crystal	symmetry	case	theory	calculated band gap [eV]	observed
hexagonal Ca1 Si2 Sr4	P6$_{3}$/mmc	-	r2SCAN	0.00	-
orthorhombic Se2 Sr1 Te1	Aea2	-	HSE06	0.91	-
cubic Al2 Fe1 Pd1	Pm$\bar{3}$m	-	r2SCAN	0.00	-
trigonal Mg3 Sb2	P$\bar{3}$m1	-	r2SCANh	0.95	band gap 0.8 eV
trigonal Cd2 Fe2 Mg5 S10	P$\bar{3}$m1	-	HSE06	1.33	-
monoclinic In5 S8 Tl1	C2/m	-	HSE06	2.60	-
Na3BiO4	P2/c	-	HSE06	2.58	band gap 2.61 eV (monoclinic, powder)
Na4Ir3O8	P4132	-	HSE06	1.20	-
Mg2Rh2O5	Cmcm	-	r2SCAN	1.59	-
LiRhS2	P-3m1	-	r2SCANh	1.78	-
rhombohedral Al4 Co2 Mn1 Zn1	R$\bar{3}$m	-	r2SCAN	0.00	-
ZnGa2SiS6	C2	no spin	r2SCAN+rVV10	2.61	-
trigonal B23 Rh24 Si1	P$\bar{3}$m1	-	r2SCAN	0.00	-
GaTaO2	Pmm2	-	r2SCAN	0.00	-
Li2CoP4O12	Pbcn	-	HSE06	5.04	-
HfVO4	I41/a	-	HSE06	2.23	-